| Compound | Space group | Method | Result | experimental value |
|---|---|---|---|---|
| α-quartz SiO2 | P3221 | rigid-ion Morse (force field) | energy difference ΔE with respect to the P212121 phase -58.12 meV atom⁻¹ | - |
| rutile manganese(IV) oxide | - | DFT-PBE | electronic density of states near the Fermi level (within about 0.2 eV) 0.194 states/eV per atom; largest atomic spin magnetic moment 2.212 Bohr magnetons | ordered moment = 2.34 μB (for Mn) |